DFT results

monoclinic TaPrO4 [P2_1/c, no. 14]
functional: HSE06
remark: 4f levels left out
calculated minimum direct energy gap: 5.30 eV

orthorhombic SnCdNa2S4 [Pmn2_1, no. 31]
functional: HSE06
calculated minimum direct energy gap: 2.77 eV
calculated fundamental gap including spin–orbit effects: 2.76 eV

α-quartz BeF2 [P3121]
functional: HSE06
calculated minimum direct energy gap: 11.05 eV

tetragonal In2Zn5Te8 [I-4m2, no. 119]
functional: HSE06
calculated minimum direct energy gap: 1.48 eV
calculated fundamental gap including spin–orbit effects: 1.22 eV

orthorhombic InBi3O6 [Cmc2_1, no. 36]
functional: HSE06
calculated minimum direct energy gap: 3.21 eV

rock-salt LuN
functional: r2SCAN
calculated minimum direct energy gap: 0.94 eV
expt.: smallest direct gap = 1.6 eV (optical interband edge)

HgCdTe2 [P-4m2]
functional: HSEsol
calculated minimum direct energy gap: 0.67 eV
crystallographic density Dx: 6.95 g/cm³
energy above the lowest-energy combination of other phases: 4 meV per atom

orthorhombic BiMg2O6As [Cmcm, no. 63]
functional: HSE06
calculated minimum direct energy gap: 4.87 eV

trigonal Ag2BaS2 [P-3m1, no. 164]
functional: HSE06
calculated minimum direct energy gap: 2.00 eV
calculated fundamental gap including spin–orbit effects: 1.98 eV

wurtzite BeO [P63mc]
functional: HSE06
calculated minimum direct energy gap: 9.62 eV
expt.: band gap = 10.6 eV

hexagonal BaZnCO3F2 [P6_3/m, no. 176]
functional: HSE06
calculated minimum direct energy gap: 7.21 eV

monoclinic Zn2Si2AsP3 [C2, no. 5]
functional: HSE06
calculated minimum direct energy gap: 1.90 eV

tetragonal GeO2
functional: HSE06
calculated minimum direct energy gap: 3.82 eV
calculated fundamental gap including spin–orbit effects: 3.82 eV
expt.: band gap = 4.68 eV (rutile), band gap = 4.68 eV (rutile, 10 K, optical absorption)

tetragonal AlGaSrSe4 [P4/nbm, no. 125]
functional: HSE06
calculated minimum direct energy gap: 3.08 eV
calculated fundamental gap including spin–orbit effects: 2.68 eV

monoclinic InBiS3 [P2_1/m, no. 11]
functional: HSE06
calculated minimum direct energy gap: 2.15 eV
calculated fundamental gap including spin–orbit effects: 1.39 eV
expt.: InBiS3 (Pnma): band gap = 1.3 eV (film, 500 nm, optical absorption)

ilmenite NaSbO3 [R-3, no. 148]
functional: HSE06
calculated minimum direct energy gap: 4.94 eV
calculated fundamental gap including spin–orbit effects: 4.76 eV
crystallographic density Dx: 4.90 g/cm³
energy above the lowest-energy combination of other phases: -102 meV per atom
expt.: band gap = 3.6 eV (ilmenite), density = 4.82 g/cm³ (brizziite, specific gravity)